1. TiMoB4 in Immm, (112) surface: r2SCAN meta-GGA E_surf 2.00 J/m²
2. ZrSn2Se4 in C2/m: HSE06 hybrid DFT computed minimum direct band gap 1.19 eV
3. Cd3Ge2MgSe3Te3 in R3m, #160: r²SCAN+rVV10 volumetric mass density 5.47 g/cc, energy above the lowest-energy combination of other phases 40 meV per atom, cohesion energy 3.02 eV atom⁻¹
4. B6MoScW in Pbam, #55: Meep, on r²SCAN dense-line contrast of the mask 97.2 %, mask's best-focus shift between two pitches 5.3 nm
5. Al3Au9Sm2 in C2/c, #15, (31-1)-oriented surface: r2SCAN meta-GGA (remark: perhaps lowered by a distortion) E_surf 1.11 J/m²
6. Fe2LiO8Rh3 in R-3m, #166: r²SCAN+U ΔEf -1.38 eV atom⁻¹
7. AgAlO2 in Pna2_1, #33: HSE06 hybrid DFT computed energy gap 2.40 eV; vs measured: band gap 2.83 eV
8. CaCu2PbSnTe4 in P1, #1, (011)-oriented surface: r²SCAN+rVV10 E_surf 0.42 J/m²
9. Ac2S2Te3 in Cmcm, #63, start: r²SCAN: G0W0 from r²SCAN excited-electron lifetime at 2 eV from one-shot GW 20.3 fs, G0W0 electron inelastic mean free path at 2 eV 10.9 nm, G0W0 hole lifetime at 2 eV 14.4 fs, inelastic scattering length of holes at 2 eV in the G0W0 approximation 7.1 nm, G0W0 electron inelastic mean free path at 5 eV 1.9 nm
10. Al2Te4Zn in P-42c, #112, (100)-oriented surface: r2SCAN meta-GGA E_surf 0.42 J/m²
11. Gd5O14TaTi2 in P1, #1: r2SCAN meta-GGA (remark: the magnetic order is undecided) largest atomic magnetic moment 6.85 μB, magnetization 0.00 T, energy gain of the FM state over the most stable alternative spin configuration -3 meV per magnetic atom
12. Cu3GeO11Ta3 in R-3c, #167, temperature: 300: HSE06 hybrid DFT BTE-calculated κ_latt in the direction of easiest heat flow at room temperature (DFT-HSE06) 2.85 W/(m K), HSE06-BTE average κ_lat at room temperature with no isotope scattering 2.49 W/(m K), four-phonon scattering fraction for heat-carrying phonons at room temperature (BTE, HSE06) 22.0 %, Λ50 at room temperature (phonon BTE, HSE06) 10.2 nm, lattice thermal conductivity along the a axis at room temperature from the Boltzmann transport equation with HSE06 2.28 W/(m K), HSE06 phonon thermal conductivity in the b direction at room temperature from Boltzmann transport theory 2.28 W/(m K)
13. Lu6N9NaSn2 in P-31m, #162, carriers: electrons: HSE06 hybrid DFT HSE06 minimum same-k energy spacing from the lowest conduction band to the next near the conduction band minimum (up to 5 eV) 1.27 eV, HSE06-calculated limited DOS effective mass of electrons 0.96 m_e
14. SeSi in Cmc2_1, #36: r²SCAN+D4 computed minimum direct band gap 0.62 eV
15. AlGa4Ir3 in P-4n2, #118: Meep, on r²SCAN extinction ratio of the wire grid at 365 nm 47.2 dB, pass-axis transmittance of the wire grid at 365 nm 61 %
16. Hf6InN4 in R-3m, #166, ISPIN = 1: r2SCAN meta-GGA mean atomic volume 14.5 A^3/atom
17. Na2S4SnZn in I-42m, #121: r2SCAN meta-GGA magnetic moment 0.00 Bohr magnetons per atom
18. BaHg2S5Zn2 in P222_1, #17: r²SCAN+rVV10 volumetric mass density 5.92 g/cc, energy above the lowest-energy combination of other phases 73 meV per atom, cohesion energy 3.17 eV atom⁻¹
19. Al3BS6 in P21/c: r2SCAN meta-GGA TDDFT absorption depth at 30.4 nm 337.1 nm, TDDFT absorption depth at 58.4 nm 22.4 nm, R(30.4 nm) from TDDFT 0.19 %, R(58.4 nm) from TDDFT 7.5 %
20. TlCu2AsS4 in Ama2: HSE06 hybrid DFT ΔEf -0.28 eV atom⁻¹
21. NbO6PbTlZr in R3m, #160: HSE06 hybrid DFT ΔEf -2.33 eV atom⁻¹
22. CdGeIn2N4 in Cmc2_1, #36: r2SCAN meta-GGA κph,a (300 K, r2SCAN BTE) 28.37 W/(m K), b-axis lattice thermal conductivity at room temperature from the Boltzmann transport equation with r2SCAN 27.99 W/(m K), phonon thermal conductivity along the c axis at room temperature from r2SCAN Boltzmann transport calculations 33.68 W/(m K), phonon MFP at 50% of cumulative κL at room temperature from the Boltzmann transport equation with r2SCAN 280.6 nm, isotopically pure average lattice thermal conductivity at room temperature (r2SCAN, BTE) 31.36 W/(m K), 4ph scattering rate Γ_4ph normalised by the total rate for heat-carrying modes at room temperature (BTE with r2SCAN force constants) 5.2 %
23. Au3Cr11O18 in P-1, #2: r²SCAN+U modulus of rigidity 78 GPa, Young's modulus 206 GPa
24. alpha-GeS: HSE06 hybrid DFT computed energy gap 1.71 eV; vs measured: band gap 1.59 eV (single crystal, room-temperature absorption)